cubic SnCoAu<sub>2</sub> [F-43m]
functional: optPBE-vdW
remark: without LO-TO splitting
highest zone-center phonon frequency: 125 cm-1

rhombohedral Al<sub>2</sub>ZnSe<sub>4</sub> [R-3m], +1% (0001) biaxial strain
functional: r²SCAN-L
mean electron effective mass: 0.19 m_e

hexagonal TiHfAsSb [P6<sub>3</sub>mc]
functional: HSE06
lowest optical phonon at the zone centre (negative if imaginary): 72.04 cm⁻¹

rhombohedral Bi<sub>2</sub>FeSrO<sub>6</sub> [R3], ↑↑↓ spin order
functional: sX-LDA
calculated band gap: 0.75 eV

orthorhombic Ga<sub>2</sub>MgGeN<sub>4</sub> [Amm2]
functional: RPA@r²SCAN
energy relative to the I-42m order: 114.0 meV/atom

tetragonal Sn<sub>2</sub>MgLu [P4/nmm]
functional: GGA-PBEsol
density of states within about 0.2 eV of the Fermi level: 0.491 states/eV per atom
shear modulus (Hill average): 35.21 GPa
Young's modulus (Hill average): 88.76 GPa
elastic constant C11: 95.88 GPa
elastic constant C12: 61.95 GPa
elastic constant C13: 36.98 GPa

orthorhombic AlGa<sub>4</sub>InP<sub>6</sub> [Pmm2], +3% uniaxial deformation along [001]
functional: GGA-PBEsol
mean electron effective mass: 0.36 m_e

Pd3CoPtNi7 [Pmm2]
functional: HSE06
calculated band gap: 0.00 eV

Sc2S3 [Fddd], +0.8% uniaxial strain along [001]
functional: LC-ωPBE
calculated band gap: 6.72 eV
expt.: unstrained Sc2S3 (Fddd): band gap = 2.8 eV

rhombohedral CuK<sub>4</sub>P<sub>2</sub> [R-3m]
functional: r²SCAN
density of states within about 0.2 eV of the Fermi level: 0.430 states/eV per atom
spin polarisation near the Fermi level: -96.89 %
largest spin moment on one atom: 0.173 μB

orthorhombic ordered In<sub>0.5</sub>Ga<sub>0.5</sub>Bi [Amm2]
functional: OFR2
remark: doubtful: it includes the strain energy of another functional's geometry
formation energy: 0.00 eV/atom

orthorhombic MoTi<sub>2</sub>Ge<sub>6</sub> [C222], cell parameters taken from V<sub>2</sub>MoGe<sub>6</sub>
functional: PET-OMAD-S (machine-learned potential)
bulk modulus: 171 GPa

Cd5SSe3Te [R3m]
functional: HSE06
calculated band gap: 0.00 eV

ScNb2O6 [P21/c]
functional: MACE-MPA-0 (machine-learned potential)
lowest optical phonon at the zone centre (negative if imaginary): 67.88 cm⁻¹

HgGa2Se4 [I-4], on the lattice of HgGa2S4
functional: r²SCAN
mean distance to the nearest neighbour: 2.400 Å
mean distance from the Se site to its 3 nearest neighbours: 2.448 Å

monoclinic Ag<sub>3</sub>ScAs<sub>2</sub>O<sub>8</sub> [C2/m], +2.4% (100) biaxial strain
functional: HSE06
calculated smallest direct gap: 2.896 eV
energy relative to the unstrained cell: 5.234 meV/atom
mean in-plane stress, positive in tension: 2.716 GPa

NbRu4Ge3 [I4/mmm]
functional: PET-OMat-S (machine-learned potential)
lowest optical phonon at the zone centre (negative if imaginary): 104.1 cm⁻¹

rhombohedral Hg<sub>3</sub>MgS<sub>2</sub>Se<sub>2</sub> [R3m], +2% (0001) biaxial strain
functional: MACE-MPA-0 (machine-learned potential)
volume: 28.7 Å³/atom

rhombohedral AlInS<sub>3</sub> [R3c], +2% (0001) biaxial strain
functional: MACE-MPA-0 (machine-learned potential)
energy relative to the unstrained cell: 8.009 meV/atom
mean in-plane stress, positive in tension: 3.141 GPa

orthorhombic Ti<sub>2</sub>Sr<sub>2</sub>O<sub>5</sub> [Pmmm]
functional: LDA
density of states within about 0.2 eV of the Fermi level: 0.346 states/eV per atom

monoclinic Zn<sub>2</sub>Hg<sub>2</sub>Se<sub>3</sub>Te [C2]
functional: r²SCAN
mean electron effective mass: 0.04 m_e

triclinic C<sub>4</sub>H<sub>12</sub>F<sub>4</sub>O<sub>2</sub>S<sub>2</sub>Pb<sub>2</sub> [P-1], under 4.5 GPa
functional: r²SCAN+rVV10+SOC
hole mass (harmonic mean over directions): 3.140 m_e

trigonal Al<sub>2</sub>Ca<sub>2</sub>Te<sub>5</sub> [P-3m1]
functional: HSE06+D3
calculated band gap: 1.07 eV

Ge2AlTaO6 [R3]
functional: HSEsol
calculated band gap: 3.06 eV

MnPtNi2 [P4/mmm]
functional: PBEsol+SOC
net magnetic moment: 1.13 μB/atom

monoclinic Be<sub>4</sub>CdZn<sub>2</sub>STe<sub>6</sub> [Cm]
functional: r²SCAN
density: 5.221 g/cm³
mean distance to the nearest neighbour: 2.414 Å
lattice constant a: 13.49 Å
lattice constant b: 4.098 Å
lattice constant c: 12.46 Å
β of the conventional cell: 96.26 °

tetragonal ordered ZnS<sub>0.5</sub>Se<sub>0.5</sub> [I4<sub>1</sub>/amd]
functional: PET-OMat-S (machine-learned potential)
volume: 18.0 Å³/atom

rhombohedral RhV<sub>3</sub>Ti<sub>2</sub> [R-3m], cell parameters taken from Hf<sub>2</sub>V<sub>3</sub>Rh
functional: GGA-PBEsol
density of states within about 0.2 eV of the Fermi level: 0.710 states/eV per atom
shear modulus (Hill average): 58.41 GPa
Young's modulus (Hill average): 152.4 GPa
elastic constant C11: 194.2 GPa
elastic constant C12: 83.65 GPa
elastic constant C13: 100.5 GPa

tetragonal ZnPd<sub>3</sub>Y<sub>2</sub>Si<sub>4</sub> [P-4m2], (001) biaxial strain, ε<sub>∥</sub> = +2%, ε<sub>⊥</sub> = 0
functional: r²SCAN
density of states within about 0.2 eV of the Fermi level: 0.289 states/eV per atom
energy relative to the unstrained cell: 10.87 meV/atom
mean in-plane stress, positive in tension: 4.882 GPa

NaFeAlH6 [P312]
functional: GGA-PBEsol
mean electron effective mass: 1.06 m_e

Rb2ScSbSe4 [P2/m]
functional: TASK
mean electron effective mass: 0.40 m_e

rhombohedral graphite (C)
functional: GFN1-xTB (tight binding)
volume: 8.6 Å³/atom
expt.: volume = 8.74 Å³/atom (diffraction)